{"formula": "MgGa2S4", "sg": "I-4", "xc": "DFT (r2SCAN)", "volume per atom [Å³ per atom]": 22, "measured": "MgGa2S4 (C2/c): volume = 20.81 Å³/atom (diffraction)"}
{"formula": "NaOsTeO6", "sg": "P2/c", "xc": "r2SCAN+rVV10", "magnetic moment per atom [μB per atom]": 0.0}